Compound & Symmetry & Case & Theory & Remark & Result & experiment \\
\hline
3R-TaS2 & R3m & - & PBE+D3(BJ) & - & resistivity times mean free path, ρλ (in the basal plane) 10.99 10⁻¹⁶ Ω m²; resistivity times mean free path, ρλ (along c) 344.8 10⁻¹⁶ Ω m² & - \\
CsPbSnCl5 & Fmmm & - & LDA & - & bulk modulus 25 GPa & - \\
Nb2CN & Fd-3m & - & PET-OMAD-S (machine-learned potential) & - & volume 11 Å³ per atom & - \\
MgBr2 & R-3m & - & PBE+D3(BJ) & - & bulk modulus 20 GPa & - \\
CrZr3N4 & R-3m & - & PBE & - & volume 11 Å³ per atom & - \\
Li2PbHfSe4 & Pmm2 & - & PBEsol & - & hole mass (harmonic mean over directions) 0.465 m_e & - \\
InGa2As3 & P6_3mc & - & r2SCAN & - & density 5.382 g/cm³; mean distance to the nearest neighbour 2.486 Å; lattice constant a 4.096 Å; lattice constant c 20.34 Å; mean distance from the As site to its 4 nearest neighbours 2.522 Å & - \\
marcasite FeS2 & Pnnm & (001) plane strained biaxially by +2% & GW (G0W0 from PBEsol) & doubtful: the step to a band edge, which was taken from another method's bands, may not hold here & computed smallest direct gap 1.247 eV & - \\
Pb4Hf2V2O13 & Imm2 & - & PBE+U & - & volume 14 Å³ per atom & - \\
ZrHfO4 & R-3m & - & PBEsol & - & computed smallest direct gap 3.644 eV & - \\
Mn3Co3Sn2 & Amm2 & (001) plane strained biaxially by -3% & LDA & - & density of states within about 0.2 eV of the Fermi level 1.387 states/eV per atom; spin polarisation near the Fermi level -23.70 %; largest spin moment on one atom 1.978 μB & - \\
MgZnHf2O6 & R3 & - & PBEsol & - & lowest optical phonon at the zone centre (negative if imaginary) 113.7 cm⁻¹ & - \\
SnGeS4 & I-4 & +1.6% axial strain in the [100] direction & MACE-MPA-0 (machine-learned potential) & - & energy relative to the unstrained cell 0.404 meV/atom; uniaxial stress, positive in tension 0.293 GPa & - \\
η′-Cu6Sn5 & - & (001) plane strained biaxially by -1% & PET-MAD-S 1.6 (machine-learned potential) & - & volume 17 Å³ per atom & unstrained Cu6Sn5 (C2/c): volume 17.78 Å³/atom (diffraction) \\
RbKMg2F6 & P4/mmm & (001) plane strained biaxially by -1.6% & PBEsol & - & lattice constant a 3.956 Å; lattice constant c 8.127 Å; density 3.750 g/cm³; mean distance to the nearest neighbour 2.153 Å; shortest distance from K to its first shell of neighbours 2.797 Å; longest distance from K to its first shell of neighbours 2.805 Å & - \\
cubic antiperovskite Ca3NSb & - & - & PBE0 & - & computed smallest direct gap 1.863 eV & - \\
Au3Li & Pm-3m & - & r2SCAN & doubtful & density of states within about 0.2 eV of the Fermi level 0.244 states/eV per atom; mean Fermi velocity 8.472 10⁵ m/s & - \\
FeCo6Pt7 & P4/mmm & -1.5% biaxial strain in the (001) plane & MACE-MPA-0 (machine-learned potential) & - & energy relative to the unstrained cell 6.542 meV/atom; mean in-plane stress, positive in tension -5.417 GPa & - \\
Sn3SiO8 & R-3 & +3% axial strain in the [11-20] direction & rigid-ion Morse (force field) & - & energy relative to the unstrained cell 7.310 meV/atom; uniaxial stress, positive in tension 7.195 GPa & - \\
B1 ScSe & - & - & PET-OMat-S (machine-learned potential) & - & shear modulus (Hill average) 29.86 GPa; Young's modulus (Hill average) 79.83 GPa; elastic constant C11 180.5 GPa; elastic constant C12 31.89 GPa; elastic constant C44 14.46 GPa & - \\
half-Heusler TiPtGe & - & (111) plane strained biaxially by -1% & HSE06 & - & computed smallest direct gap 2.572 eV & - \\
TaMo7 & C2/m & pressurized to 16 GPa & r2SCAN & - & volume 15 Å³ per atom & - \\
BaPbPI & Pmm2 & - & PBE & without LO-TO splitting & highest zone-center phonon 248 cm⁻¹ & - \\
MnPtNi2 & Pmmm & - & PBE & - & density of states within about 0.2 eV of the Fermi level 1.199 states/eV per atom; mean Fermi velocity 2.334 10⁵ m/s; spin polarisation near the Fermi level -18.93 %; largest spin moment on one atom 3.506 μB & - \\
MgSnSeTe & P-6m2 & pressurized to 1.5 GPa & rev-vdW-DF2 & - & density of states within about 0.2 eV of the Fermi level 0.542 states/eV per atom & - \\
TiO2 & P3221 & - & PBE & - & formation energy -3.0 eV per atom & TiO2 (rutile, P42/mnm): formation enthalpy -944 kJ/mol (298 K) \\
rock-salt InN & Fm-3m & +0.75% shear strain between [110] and [001] & PBEsol & - & density of states at the Fermi level 0.004 states/eV per atom; energy relative to the unstrained cell 0.274 meV/atom; shear stress 0.936 GPa & - \\
HfZrSiGeTe8 & - & ultrathin sheet & HSE06@PBE & - & ionization energy 5.0 eV & - \\
Ni2Cu5 & C2/m & - & PBEsol & - & density of states within about 0.2 eV of the Fermi level 0.590 states/eV per atom & - \\
rhombohedral BiAlO3 & R3c & -1.2% uniaxial strain along [0001] & PBEsol & - & volume 11 Å³ per atom & - \\
K2ZrWO6 & P4/mmm & pressurized to 3 GPa & r2SCAN & - & computed band gap 0.0 eV & - \\
GeSb2Te4 & R-3m & +2% uniaxial strain along [1-100] & PBEsol & - & lattice constant a 4.301 Å; lattice constant c 38.56 Å; density 6.766 g/cm³; mean distance to the nearest neighbour 2.968 Å; shortest distance from Te to its first shell of neighbours 2.935 Å; longest distance from Te to its first shell of neighbours 3.251 Å & unstrained GeSb2Te4 (21-layer polytype, R-3m): a = 4.252, c = 41.13 Å (powder, X-ray diffraction); unstrained GeSb2Te4 (stable, layered, R-3m): density 6.467 g/cm³ (calculated from lattice parameters) \\